According to r²SCAN, Au4In7Cu (P-43m) (remark: without LO-TO splitting) has a top optical phonon of 161 cm⁻¹.

As measured, RbVCl3 (P63/mmc) has an ordered moment of 2.3 μB (for V, extrapolated to 0 K). According to DFT-LDA, the rubidium vanadium chloride RbVCl$_3$ (P6$_3$/mmc) (remark: not the ground state) has a largest spin moment on one atom of 2.186 μB.

According to r2SCAN+SOC, intermetallic Sc$_3$Ru$_2$Tl (P4/mmm) has a volume of 18.4 Å³ per atom.

According to rev-vdW-DF2, BaSrPH (P6$_3$mc) (remark: without LO-TO splitting) has a top optical phonon of 885 cm⁻¹.

According to AM05, La$_6$P$_4$SeS (C2/m) (remark: doubtful: it includes the strain energy of another functional's geometry) has an energy of formation of -1.80 eV per atom.

According to PET-MAD-S 1.6+D3(BJ) (machine-learned potential), CaAlPO (P6$_3$mc) (remark: without LO-TO splitting) has a top optical phonon of 812 cm⁻¹.

At the SevenNet-l3i5 (machine-learned potential) level, HfSi2Ge3N8 (C2/m) shows a bulk modulus of 214 GPa.

According to r²SCAN, K2AcAlSe4 (P2/m) has a volume of 29.7 Å³ per atom.

At the SevenNet-l3i5 (machine-learned potential) level, Pd5Al7 (I4mm) shows a bulk modulus of 123 GPa.

According to GGA-PBEsol, GaSbO3 (R3m) (at 1.5 GPa) has a volume of 12.3 Å³ per atom.

According to DSH, MgLu$_2$SiO$_6$ (I4/m) has a calculated band gap of 7.04 eV.

According to SevenNet-0 (machine-learned potential), the nickel copper germanide Ni$_2$Cu$_2$Ge (P-3m1) has an energy of formation of -0.04 eV per atom.

According to PET-OMat-S+D3(BJ) (machine-learned potential), InSbS3 (Cmc21) has a volume of 23.4 Å³ per atom.

At the GGA-PBEsol level, Hf$_4$AsGeN$_2$ (P-6m2) shows a bulk modulus of 187 GPa.

According to HSE, intermetallic ZrTaZn$_4$ (F-43m) has a calculated band gap of 0.00 eV.

At the PET-MAD-S 1.6 (machine-learned potential) level, NbFeSb (F-43m) shows a volume of 17.4 Å³ per atom.

According to LDA+U, Li2GaVO4 (I-4) has a net moment of 0.25 μB per atom.

According to Stillinger-Weber (force field), Cd$_3$SSe$_2$ (Cm) has a volume of 26.7 Å³ per atom.

According to SCAN, SrBi2HfO6 (R3) has a calculated smallest direct gap of 3.457 eV.

In experiments on Ta2Ni (I4/mcm), the volume is 15.69 Å³/atom (diffraction). At the AM05 level, CuAl2-type Ta2Ni (I4/mcm) shows a volume of 15.2 Å³ per atom.

According to DFT-LDA, CaYPtGa (Amm2) (remark: doubtful: it relaxed to a cell whose proportions differ from the given one's by over 8%) has a density of states within about 0.2 eV of the Fermi level of 0.827 states/eV per atom and a mean Fermi velocity of 3.223 10⁵ m/s.

According to HSE, Ti3Ir2Pt (P4/mmm) (+2.4% biaxial strain in the (001) plane) has a calculated band gap of 0.00 eV.

Experimentally, unstrained Au3Cu (Pm-3m) has a volume of 15.76 Å³/atom (diffraction). At the HSE level, intermetallic Au$_3$Cu (I4/mmm) (under biaxial strain of +2.4% in the (100) plane) shows a volume of 16.4 Å³ per atom.

According to r2SCAN+rVV10, FeC$_4$O$_4$ (Ibam) has a density of 2.252 g/cm³, a mean distance to the nearest neighbour of 1.215 Å, a lattice constant a of 6.659 Å, a lattice constant b of 13.68 Å, a lattice constant c of 5.433 Å and a mean distance from the Fe site to its 4 nearest neighbours of 1.791 Å.